At the HSE06@PBE level, monoclinic silver carbonate shows a calculated direct band gap of 2.627 eV.
According to DFT (PBE), a (010) slab of orthorhombic Ta2O5 (tantalum pentoxide) [Cmmm, no. 65] (13.0 Å film) has a calculated direct band gap of 1.736 eV. In experiments on bulk Ta2O5 (Amm2), the band gap is 4.0 eV (powder, diffuse reflectance).
At the DFT (PBE) level, trigonal ordered Si0.5Ge0.5(11-20) [P3m1, no. 156] (8.0 Å film, hydrogen-capped) shows a calculated direct band gap of 1.216 eV.
According to vdW-DF-cx, the (110) surface of SnGe [F-43m] (10.8 Å film, hydrogen-capped) has a calculated direct band gap of 0.490 eV.
At the hybrid DFT (HSE06) level, the (100) surface of Pb6S5Se [C2/m] (6.4 Å film) shows a calculated direct band gap of 0.935 eV.
At the DFT (PBE) level, trigonal Ge2SbAuTe5(11-20) [P3m1, no. 156] (8.6 Å film) shows a calculated direct band gap of 0.405 eV.
At the GLLB-SC level, PbSnS2 [Amm2] (remark: doubtful) shows a calculated direct band gap of 1.847 eV.
At the HSE06@PBE level, the (010) surface of SnSi2 [Imm2] (6.2 Å film, hydrogen-capped) shows a calculated direct band gap of 1.715 eV.
At the DFT (PBE) level, CsCl-type cesium iodide [Pm-3m, no. 221] shows a calculated direct band gap of 4.097 eV. Experiment gives CsI (Pm-3m) a band gap of 6.2 eV.
At the HSE06@PBE level, trigonal ordered Al0.5Ga0.5As(11-20) [P3m1, no. 156] (4.0 Å film) shows a calculated direct band gap of 2.614 eV.
At the HSE06@PBE level, a (110) slab of tetragonal LiGaO2 (lithium gallate) [P4/mmm, no. 123] (8.5 Å film) shows a calculated direct band gap of 2.480 eV. Measurements on bulk LiGaO2 (orthorhombic, Pna21) find a band gap of 5.6 eV.
At the DFT (PBE) level, the (100) surface of Pb2SnSe2Te [Imm2] (8.7 Å film) shows a calculated direct band gap of 0.519 eV.
At the DFT (r2SCAN) level, orthorhombic Pb3SSe2(010) [Immm, no. 71] (12.1 Å film) shows a calculated direct band gap of 1.479 eV.
According to hybrid DFT (HSE06), beta-silicon nitride(0001) (5.8 Å film) has a calculated direct band gap of 3.611 eV. In the lab, bulk Si3N4 (cubic spinel, Fd-3m) shows a band gap of 4.8 eV (powder, soft X-ray absorption and emission spectroscopy).
According to PBE+D3(BJ), rhombohedral ordered In0.5Ga0.5Se [R3m, no. 160] has a calculated direct band gap of 0.362 eV.
At the HSE06@PBE level, α-LiSiNO(100) (10.5 Å film) shows a calculated direct band gap of 5.058 eV.